DFT results

| Compound | Symmetry | Case | experiment | Method | Remark | Result |
|---|---|---|---|---|---|---|
| ScHf₂N₃ | P3̄m1 | - | - | isotropic Eliashberg theory in PBEsol | - | superconducting Tc within the isotropic approximation to Eliashberg theory 2.1 K |
| Sb4Te2Se | R-3m | - | - | Meep, on r2SCAN+D4 | - | wire-grid PER at 193 nm 6.2 dB; wire-grid transmittance T at λ = 193 nm 20 % |
| cubic perovskite AgNbO₃ | - | - | - | r²SCAN | - | magnetic moment per atom 0.00 Bohr magnetons per atom |
| SmAg₃Se₃ | R3̄ | - | - | r²SCAN | - | B0 46 GPa |
| Heusler Cu₂HfAl | Fm3̄m | - | - | r²SCAN | - | ΔEf -0.37 eV per atom |
| K2NiF4-type La₂CoO₄ | - | - | - | r2SCAN+DMFT at 600 K with no U on the anions | - | threshold energy hν for an absorption coefficient of 5 per μm (insulator, DMFT) 3.4 eV; solar absorptance αs of the 200 nm insulating film (DMFT) 20 %; α(633 nm) from DMFT 0.7 per μm; reflectance at a wavelength of 633 nm from dynamical mean-field theory 17 % |
| Zn₃TeSe₂ | Cc | gap: own, wavelength: 589, thickness: 500 | - | r2SCAN with independent particles and r2SCANh's gap, at long wavelengths | - | static refractive index in the independent-particle approximation 2.552; independent-particle birefringence Δn in the long-wavelength limit 0.003 |
| α-NaMnO2 | C2/m | - | ordered moment 2.92 μB (for Mn) | r²SCAN | - | maximum on-site magnetic moment 3.22 μ_B; magnetisation μ0M 0.00 T; energy of the lowest non-ferromagnetic order relative to the ferromagnetic state -73 meV per magnetic atom |
| Cd₃BeS₄ | Pmn2₁ | temperature: 900, bands: hse06, carriers: holes, doping: 19 | - | AMSET without the carriers' screening of phonons (r2SCAN's bands fitted to HSE06's, with spin-orbit coupling) | - | p-type carrier mobility at 900 K computed with AMSET 3 cm2/V·s; second-best-axis μp at 900 K computed with AMSET 3 cm2/V·s; ratio of POP to total scattering rate for holes in the pristine crystal at T = 900 K 95 %; intrinsic hole–polar-phonon scattering rate at 900 K 415.7 per ps; hole mobility at p = 10¹⁹ cm⁻³ and 900 K (AMSET) 3 cm2/V·s; AMSET-predicted p-type electrical conductivity at a carrier density of 10¹⁹ cm⁻³ and T = 900 K 5 S/cm |
| Li7Nb8O24 | P1 | - | - | r²SCAN | - | B0 109 GPa |
| ThFe₂Al₁₀ | Cmcm | - | - | r²SCAN | - | magnetic moment per atom 0.00 Bohr magnetons per atom |
| In2Si2O7 | C2/m | - | volume 11.89 Å³/atom (300 K, diffraction) | HSE06 | - | volume 12.0 Å^3/atom |
| Sr₂CeO₄ | Pbam | - | - | HSE06 | - | computed E_gap 4.19 eV |
| Ba₂Hg₃Sn | Cm | - | - | r2SCAN+rVV10 | - | shear modulus of elasticity 20 GPa; Young's modulus of elasticity 50 GPa |
| SmGa3(BO3)4 | R32 | - | - | r²SCAN | - | ΔEf -2.59 eV per atom |
| Li₂SnSe₃ | Cc | - | - | r2SCANh | - | clamped-ion dielectric permittivity ε(∞) 4.90; lowest zone-center optical phonon frequency 46 cm^-1; highest zone-centre vibrational frequency including the LO shift 389 cm^-1 |
| MgO | Fm3̄m | element: Mg | highest zone-centre phonon 396 cm⁻¹ (rocksalt, single crystal, 300 K, infrared spectroscopic ellipsometry) | a learned potential, harmonic, on a structure that the potential relaxed and DFT didn't | - | MLIP-predicted lowest ω_opt(Γ) (< 0 if imaginary) 416 cm^-1; highest zone-centre mode wavenumber from an ML force field neglecting LO/TO splitting 416 cm^-1; lowest phonon frequency at cell-doubling wavevectors from a machine-learning potential (negative if imaginary) 286 cm^-1; most negative phonon frequency (MLIP, 0 if no imaginary modes) 0 cm^-1; MLIP maximum phonon frequency 751 cm^-1; MLIP-predicted mean phonon wavenumber 412.1 cm^-1 |
| β-Ti3Au | Pm-3n | (210) surface | - | r2SCAN+rVV10 | - | surface energy per unit area 2.39 J/m2 |
| CaGaGeH | P3m1 | - | - | r2SCAN+rVV10 | - | ΔEf -0.54 eV per atom |
| Pb₃TiO₅ | Pmmn | - | - | r²SCAN | - | computed E_gap 2.71 eV |
| Nb₂CP MAX phase | - | - | - | r²SCAN | - | B0 233 GPa |
| CuTaS₃ | Pnma | - | band gap 1.24 eV (photoluminescence) | HSE06+D3 | - | computed minimum direct energy gap 1.16 eV; density 6.05 g/cc; energy relative to competing phases 18 meV per atom |
| irarsite (IrAsS) | P2₁3 | - | - | HSE06 | - | computed minimum direct energy gap 2.91 eV; computed E_gap with SO coupling 2.34 eV |
| Pr₂Zr₂O₇ | Fd3̄m | - | - | r2SCANh | without LO-TO splitting | highest-frequency Γ mode without LO–TO splitting 755 cm^-1 |